r2SCAN gives Cu4In3AlSe8 (P1, No. 1) a density of 5.48 g/cm³, an energy above competing phases of 3 meV/atom and a cohesive energy of 3.52 eV/atom.
r2SCAN+rVV10 gives Gd2ZnBi4 (P-4m2) a bulk modulus of 60 GPa.
r2SCAN predicts that ScMnGe (11-20) (P-62m, No. 189) has a surface energy of 1.54 J/m².
the study of a defect (r2SCAN+rVV10, against HSE06's band edges, with one trapped carrier's self-interaction removed) gives In replacing Mg in Mg2CdZn2Te5 (I-4m2, No. 119) a defect's formation energy in mid-gap, under the growth that favours it of 0.29 eV and a defect's formation energy in mid-gap on its cheapest site, under the growth that favours it of 0.29 eV.
r2SCAN+rVV10 predicts that Ba6Bi3O2 (I4/mmm, No. 139) has an elongation of the equilibrium shape of 1, a flatness of the equilibrium shape of 1.543, a share of the equilibrium shape on its main form of face of 40 %, a mean surface energy of the equilibrium shape of 0.47 J/m², a formation energy of a 5 nm particle of -1.626 eV per atom and a sphericity of the equilibrium shape of 0.88.
r2SCAN gives Mg2CdSe3 (Cc, No. 9) a shear modulus of 17 GPa and a Young's modulus of 45 GPa.
r2SCAN gives Cu3PO4 (P-3m1, No. 164) a formation energy of -1.26 eV per atom.
r2SCAN predicts that In3AsSe3 (Pmm2, No. 25) has a density of 5.18 g/cm³, an energy above competing phases of 13 meV/atom and a cohesive energy of 3.11 eV/atom.
HSE06 with spin-orbit coupling predicts that BiInS3 (P2_1/m, No. 11) has a band gap with spin-orbit coupling in HSE06 of 1.39 eV, a spin splitting at the valence edge in HSE06 of 0.000 meV, a linear coefficient of the valence edge's spin splitting in HSE06 of 0.00 eV Å, a share of Rashba's pattern in the valence edge's spins in HSE06 of 0.00 %, a spin splitting at the conduction edge in HSE06 of 0.000 meV and a linear coefficient of the conduction edge's spin splitting in HSE06 of 0.00 eV Å. When BiInS3 (Pnma) is measured, the band gap is 1.3 eV (film, 500 nm, optical absorption).
r2SCAN gives the (011) surface of ZrVMo (Imma) a surface energy of 2.52 J/m².
r2SCAN+U gives SrNi2(PO4)2 (P-1) a bulk modulus of 90 GPa.
r2SCAN gives CuSbTe (Pnma) a density of 6.09 g/cm³, an energy above competing phases of -8 meV/atom, a cohesive energy of 2.98 eV/atom and a states at Fermi level of 0.03 per eV per atom.